TPSS predicts that PdNi<sub>2</sub> (P6<sub>3</sub>/mmc) has a magnetic moment per atom of 0.60 μB per atom. optB88-vdW predicts that SnCl4 (P2/c) has a volume per atom of 27.0 Å3/atom. MACE-MPA-0 (machine-learned potential) gives MnHfSi (Cmcm) a formation energy of -0.67 eV/atom. GGA-PBE gives ordered ZnS<sub>0.5</sub>Se<sub>0.5</sub> (P3m1) a lattice parameter a of 3.951 angstrom, a c lattice constant of 12.94 angstrom, a mass per unit volume of 4.590 g/cc and an avg. NN distance r<sub>NN</sub> of 2.399 angstrom. PET-MAD-S 1.6 (machine-learned potential) predicts that Tl<sub>2</sub>TeCl<sub>6</sub> (Fm-3m) (+1% uniaxial strain along [001]) has a volume per atom of 29.0 Å3/atom. Measurements on unstrained Tl2TeCl6 (Fm-3m) find a volume of 28.68 Å³/atom (diffraction). GGA-PBEsol predicts that Ni2CuSn (Pmm2) has a formation energy of -0.16 eV/atom. r²SCAN predicts that cubic cesium germanium bromide (Pm-3m) has a hole effective mass m<sub>h</sub>* harmonically averaged over directions of 0.068 m₀. GGA-PBE predicts that ordered Sc<sub>0.25</sub>In<sub>0.25</sub>Ga<sub>0.5</sub>N (Pm) (+3% uniaxial strain along [100]) has an E<sub>strain</sub> of 6.685 meV atom⁻¹ and a uniaxial stress (tension positive) of 5.423 GPa. GGA-PBEsol gives ordered InTe<sub>0.5</sub>S<sub>0.5</sub> (Fmmm) (-1.6% uniaxial strain along [001]) a volume per atom of 27.5 Å3/atom. HSE predicts that BaMnAsCl (Cm) has a largest on-site spin moment of 4.411 μB. GGA-PBEsol predicts that HfMo<sub>3</sub>N<sub>4</sub> (P2/m) has a density of states within about 0.2 eV of the Fermi energy of 0.447 states/eV per atom. GGA-PBEsol predicts that Pb<sub>2</sub>ZrSnO<sub>6</sub> (Pmm2) has a formation energy of -2.00 eV/atom. GGA-PBEsol gives Cs<sub>2</sub>AuCuO<sub>2</sub> (C2/m) (remark: without LO-TO splitting) a highest-frequency Γ mode without LO–TO splitting of 604 cm-1. revPBE+D3(BJ) gives rhombohedral bismuth selenide (R-3m) a volume per atom of 27.4 Å3/atom. Experimentally, Bi2Se3 (R-3m) has a volume of 28.38 Å³/atom (diffraction). GGA-PBE gives NiFe7N2 (P4/mmm) a formation energy of -0.04 eV/atom. HSE predicts that ordered K<sub>0.5</sub>Li<sub>0.5</sub>TaO<sub>3</sub> (R3) (+0.75% biaxial strain in the (0001) plane) has a calculated band-gap energy of 4.22 eV. PET-OMat-S (machine-learned potential) gives PbZnSSe (P3m1) (on the lattice of CdZnSSe) (remark: without LO-TO splitting) a highest-frequency Γ mode without LO–TO splitting of 350 cm-1. GGA-PBE gives ordered K<sub>0.5</sub>Na<sub>0.5</sub>H<sub>2</sub>N (Pm) (at 3 GPa) an electron effective mass of 0.41 m₀. PET-OMAD-S (machine-learned potential) gives Cd<sub>2</sub>MgSe<sub>3</sub> (P3m1) a volume per atom of 27.5 Å3/atom. PW91 predicts that TaNiH (Amm2) has a density of states within about 0.2 eV of the Fermi energy of 0.674 states/eV per atom and a Fermi velocity averaged over the Fermi surface of 4.343 10⁵ m/s. HSE predicts that huntite-type YGa<sub>3</sub>B<sub>4</sub>O<sub>12</sub> (R32) has a calculated band-gap energy of 6.34 eV. GGA-PBE gives ordered Cd<sub>0.5</sub>Zn<sub>0.5</sub>S (P3m1) (-0.75% uniaxial strain along [1-100]) (remark: without LO-TO splitting) a highest-frequency Γ mode without LO–TO splitting of 310 cm-1. HSE06@PBE gives ordered Ga<sub>1.5</sub>Al<sub>0.5</sub>O<sub>3</sub> (Cm) (-3.6% uniaxial strain along [010], other dimensions held) a calculated min. direct gap of 4.673 eV. Measurements on Ga1.5Al0.5O3 (alloy, monoclinic beta, C2/m) find a band gap of 5.15 eV (film, XPS energy loss onset). GGA-PBEsol gives LuGe2TaO6 (Fm-3m) an electron effective mass of 0.28 m₀.